CdZn4O5 (R3m) | DFT-PBEsol | lowest zone-center optical phonon frequency (negative if imaginary): 36.99 cm⁻¹
InPtV6 (Pm-3, no. 200) | MACE-MPA-0 (machine-learned potential) | lowest zone-center optical phonon frequency (negative if imaginary): 73.13 cm⁻¹
ZnS (P63mc, no. 186), under 10 GPa | DFT-r2SCAN | lowest zone-center optical phonon frequency (negative if imaginary): 19.22 cm⁻¹ | mean electronic dielectric constant ε_∞: 5.480 | long-wavelength refractive index n_∞ averaged over polarisation directions: 2.341 | double refraction (n_e − n_o): 0.004; vs expt.: ZnS (phase not stated) at ambient pressure: electronic permittivity 5.13 (square of refractive index), refractive index 2.368 (single crystal, at 589.3 nm, 300 K); ZnS (wurtzite, P63mc) at ambient pressure: size of the birefringence 0.004 (single crystal, at 1400 nm)
Sn3SSe5 (P3m1, no. 156) | r2SCAN+D3(BJ) | lowest zone-center optical phonon frequency (negative if imaginary): 19.03 cm⁻¹
10H-SiC (P3m1, no. 156), under 16 GPa | DFT-r2SCAN | lowest zone-center optical phonon frequency (negative if imaginary): 95.01 cm⁻¹ | mean electronic dielectric constant ε_∞: 6.473 | long-wavelength refractive index n_∞ averaged over polarisation directions: 2.544 | double refraction (n_e − n_o): 0.045; vs expt.: SiC (6-layer polytype, P63mc) at ambient pressure: size of the birefringence 0.043 (at 589 nm, Thibault's sodium-light value); SiC (phase not stated) at ambient pressure: electronic permittivity 6.7 (approximate); SiC (α, P63mc) at ambient pressure: refractive index 2.63
HgZnSeTe (P3m1, no. 156), biaxially strained by +3% in the (001) plane, cell otherwise fixed | Stillinger-Weber (force field) | lowest zone-center optical phonon frequency (negative if imaginary): 28.46 cm⁻¹
MoPtAl2 (P4/mmm), -3% biaxial strain in the (001) plane | DFT-PBEsol | lowest zone-center optical phonon frequency (negative if imaginary): 118.1 cm⁻¹
LaH2I (R-3m, no. 166) | vdW-DF-C09 | lowest zone-center optical phonon frequency (negative if imaginary): 36.66 cm⁻¹
CB4Cl6O (R3m, no. 160) | rVV10 | lowest zone-center optical phonon frequency (negative if imaginary): 32.57 cm⁻¹
AlTe (Fm-3m), +1.5% uniaxial strain along [001] | DFT (LDA) | lowest zone-center optical phonon frequency (negative if imaginary): 115.1 cm⁻¹
LaAgMgIn4 (P4/mmm) | DFT-r2SCAN | lowest zone-center optical phonon frequency (negative if imaginary): 57.20 cm⁻¹
PdNbGe (P-62m, no. 189) | DFT-PBEsol | lowest zone-center optical phonon frequency (negative if imaginary): 106.8 cm⁻¹
Sc4As3Te (Cmmm) | MACE-MPA-0 (machine-learned potential) | lowest zone-center optical phonon frequency (negative if imaginary): 80.45 cm⁻¹
antiperovskite InMn3N | DFT-HSE06 | lowest zone-center optical phonon frequency (negative if imaginary): 135.3 cm⁻¹
CoTa5 (C2/m, no. 12) | PET-OMat-S (machine-learned potential) | lowest zone-center optical phonon frequency (negative if imaginary): 99.40 cm⁻¹
ε-NiIn (P6/mmm) | DFT-r2SCAN | lowest zone-center optical phonon frequency (negative if imaginary): 76.53 cm⁻¹ | ab-plane electron-phonon resistivity at 300 K: 25.07 micro-ohm cm | phonon-limited electrical resistivity ρ_c at 300 K: 3.488 micro-ohm cm | electron-phonon coupling constant λ: 0.183 | mean free path of electrons at 300 K: 17.00 nm